- 2H-metallic silver: SCC-DFTB (tight binding) volume per atom 19.3 Å3/atom; vs measured: volume 17.81 Å³/atom (diffraction)
- tetragonal GdRu2Si2 (I4/mmm): r²SCAN volume per atom 16.8 Å3/atom
- rhombohedral RuCu2Al (R-3m): PET-OMat-S (machine-learned potential) volume per atom 12.9 Å3/atom
- tetragonal Sr2TiCoO6 (P4/mmm), +1.5% uniaxial strain along [001]: PBEsol volume per atom 11.2 Å3/atom
- rhombohedral ScIn2GaO6 (R-3), R-3 order with 0% unlike pairs: SevenNet-0+D3(BJ) (machine-learned potential) volume per atom 11.9 Å3/atom
- tetragonal TiZr3O8 (I4/mmm): r²SCAN volume per atom 10.6 Å3/atom
- cubic elemental antimony (Sb) (Pm-3m): PET-OMat-S (machine-learned potential) volume per atom 29.6 Å3/atom; vs measured: volume 31.55 Å³/atom (diffraction)
- monoclinic Pb2SeTe (Pm): GFN1-xTB (tight binding) volume per atom 28.3 Å3/atom
- hexagonal SnMnFe3O7 (P6_3): PBE+U volume per atom 12.1 Å3/atom
- monoclinic GeSi2 (Cm): PET-OMAD-S (machine-learned potential) volume per atom 20.8 Å3/atom
- monoclinic Ag3In (Cm): PBEsol volume per atom 18.1 Å3/atom; vs measured: Ag3In (Pm-3m): volume 17.79 Å³/atom (diffraction)
- orthorhombic nickel monosilicide (NiSi) (Pmmn), +2.4% uniaxial strain along [010]: PBE volume per atom 11.8 Å3/atom; vs measured: unstrained NiSi (Pnma): volume 12.09 Å³/atom (diffraction)
- trigonal MgCd2ZnSe4 (P3m1): PBEsol volume per atom 26.2 Å3/atom
- trigonal GaB2N2P (P3m1): MACE-MPA-0 (machine-learned potential) volume per atom 9.8 Å3/atom
- wurtzite gallium monophosphide (P6_3mc): PBE+D3(BJ) volume per atom 20.2 Å3/atom; vs measured: GaP (F-43m): volume 20.24 Å³/atom (diffraction)
- SnGe7 (Pmm2): GFN1-xTB (tight binding) volume per atom 25.2 Å3/atom
- orthorhombic yttrium orthotantalate (YTaO4) (Cmmm): r²SCAN volume per atom 13.2 Å3/atom; vs measured: YTaO4 (P2/c): volume 12.25 Å³/atom (diffraction)
- orthorhombic tin dibromide (SnBr2) (Pnma): rev-vdW-DF2 volume per atom 31.0 Å3/atom
- PbCdSeTe (R3m), at 6 GPa: PBEsol volume per atom 25.1 Å3/atom
- Ni9In3C (P4/mmm): PBE volume per atom 12.6 Å3/atom
- trigonal CdHgSTe (P3m1), +2.4% uniaxial strain along [0001]: r2SCAN+D3(BJ) volume per atom 30.1 Å3/atom
- Cr2F5 (C2/c): PBE volume per atom 13.1 Å3/atom; vs measured: volume 12.85 Å³/atom (diffraction)
- hexagonal ZrCo3B3C (P6_3/m): PBE volume per atom 9.0 Å3/atom
- cubic hafnium(IV) selenide (HfSe2) (Pa-3): optB88-vdW volume per atom 23.9 Å3/atom
- tetragonal In2GaAlN4 (I-4): SevenNet-0 (machine-learned potential) volume per atom 13.4 Å3/atom
- CoWP (Pnma), at 12 GPa: PBE volume per atom 11.8 Å3/atom
- tetragonal NiIr (P4/mmm): MACE-MPA-0 (machine-learned potential) volume per atom 12.8 Å3/atom
- RuV2NbO8 (C2/m): PET-OMat-S (machine-learned potential) volume per atom 10.9 Å3/atom
- trigonal BiAsS2 (P3m1): PBE+D3(BJ) volume per atom 23.3 Å3/atom
- zinc-blende aluminium arsenide, -2% biaxial strain in the (001) plane: PBE+D3 volume per atom 23.0 Å3/atom; vs measured: unstrained AlAs (F-43m): volume 22.67 Å³/atom (diffraction)
- rhombohedral AsSbSeTe2 (R3m): LDA volume per atom 27.4 Å3/atom
- tetragonal W7Nb (P-4m2), -0.8% uniaxial strain along [100]: LAK volume per atom 16.6 Å3/atom